First-principles data

Pd5Cu3 (space group Cmmm, No. 65) by HISS → DOS within ~0.4 eV of E_F 0.451 states/eV per atom
WPd5Pt3 (space group Imm2, No. 44) by LDA → DOS within ~0.4 eV of E_F 0.846 states/eV per atom
Zr5In (space group P-62m), Pb substituting for In, 1 in 6 by PBEsol → DOS within ~0.4 eV of E_F 1.051 states/eV per atom
Hf2ZrN (space group Pnna, No. 52), Zr_i^{0} center, 32-atom cell by vdW-DF3-opt1 → DOS within ~0.4 eV of E_F 0.650 states/eV per atom
RhSn (space group P-3m1, No. 164) by r²SCAN → DOS within ~0.4 eV of E_F 0.400 states/eV per atom
rocksalt InTe, Au_In center, 1 in 16 by HSE06 → DOS within ~0.4 eV of E_F 0.359 states/eV per atom
TaPd7 (space group C2/m, No. 12), Au_Pd center (next to 8 Pd and 4 Ta), 1 in 28 by vdW-DF3-opt1 → DOS within ~0.4 eV of E_F 0.579 states/eV per atom
Pd2AsTe (space group P21/c), Sb substituting for As, 1 in 8 by r²SCAN → DOS within ~0.4 eV of E_F 0.446 states/eV per atom
Ti4Mn4VFe3Al4 (space group P-43m) by AM05 (remark: doubtful) → DOS within ~0.4 eV of E_F 1.124 states/eV per atom, spin polarisation in the vicinity of the Fermi level -30.08 %, highest spin magnetic moment among all atomic sites 2.352 μ_B
Ir4Si5 (space group P21/m), Sb substituting for Ir (next to 3 Ir and 7 Si), 1 in 16 by r2SCAN+SOC → DOS within ~0.4 eV of E_F 0.192 states/eV per atom
NbWGeSi3 (space group P4mm, No. 99), V_W^{0} center, 24-atom cell by PBEsol → DOS within ~0.4 eV of E_F 0.322 states/eV per atom
CePd2Ge2 (space group I4/mmm) by SCAN+rVV10 → DOS within ~0.4 eV of E_F 0.963 states/eV per atom, spin polarisation in the vicinity of the Fermi level 38.68 %, highest spin magnetic moment among all atomic sites 0.789 μ_B [lab value: ordered moment = 0.85 μB (for Ce, at 1.8 K, by neutron diffraction, on a polycrystal)]
In4AsSb3 (space group P-1), P substituting for As, 1 in 4 by HSE06 → DOS within ~0.4 eV of E_F 0.460 states/eV per atom
B2 IrAl (space group Pm-3m) by TM → DOS within ~0.4 eV of E_F 0.348 states/eV per atom
ScPdIn2 (space group C2/m, No. 12), Pb_In center (12-fold site), 1 in 16 by SOGGA → DOS within ~0.4 eV of E_F 0.576 states/eV per atom
ordered HfTa1.5Nb1.5C4 (space group C2/m, No. 12), Ti_Hf center, 1 in 4 by r2SCAN+rVV10 → DOS within ~0.4 eV of E_F 0.305 states/eV per atom